Calculated properties

[rev-vdW-DF2] WS2 (P-6m2), at 4.5 GPa: hole mass (harmonic mean over directions) = 0.809 m_e [measured: WS2 (single layer, P63/mmc): hole mass 0.4 m_e (monolayer, film, 110 K, ARPES)]
[r²SCAN+D3(BJ)] SiH3Cl (Cmc21) (remark: doubtful): hole mass (harmonic mean over directions) = 1.593 m_e
[r²SCAN+D3(BJ)] monoclinic CBr4 (C2/c), at 8 GPa (remark: doubtful): hole mass (harmonic mean over directions) = 0.964 m_e
[PBEsol+D3(BJ)] Mg2SiO4 (P-3m1), biaxially strained by -0.8% in the (0001) plane: hole mass (harmonic mean over directions) = 3.572 m_e
[v2-sregTM] Mg2LaZnSb3 (P63/mmc): hole mass (harmonic mean over directions) = 0.148 m_e
[r2SCAN] LiMgAsO4 (I-4) (remark: doubtful): hole mass (harmonic mean over directions) = 4.315 m_e
[PBEsol] YH3 (Pmmn): hole mass (harmonic mean over directions) = 0.300 m_e
[PBEsol] CaAs2O4 (I4/mmm): hole mass (harmonic mean over directions) = 0.461 m_e
[AM05] BaPbAl4Se4Te4 (C222): hole mass (harmonic mean over directions) = 0.489 m_e, median energy of the optical transitions = 4.325 eV
[rVV10] C9H3BCl4F2N2 (P-1) (remark: doubtful): hole mass (harmonic mean over directions) = 2.881 m_e
[r2SCAN] CsAsCl6 (F-43m) (remark: doubtful): hole mass (harmonic mean over directions) = 2.550 m_e
[r²SCAN+D3(BJ)] C12H10Cl2HgN2O4 (P-1) (remark: doubtful): hole mass (harmonic mean over directions) = 2.013 m_e
[PBEsol] InAl3SbAs3 (P3m1): hole mass (harmonic mean over directions) = 0.192 m_e
[rVV10] C12H10CuN12 (P-1), -0.75% biaxial strain in the (001) plane (remark: doubtful): hole mass (harmonic mean over directions) = 4.941 m_e
[PBEsol] Sc2O3 (Pbcn) (remark: doubtful): hole mass (harmonic mean over directions) = 1.333 m_e
[MGGAC] Hf2TeSeH2Br2 (Pm): hole mass (harmonic mean over directions) = 0.772 m_e, median energy of the optical transitions = 5.718 eV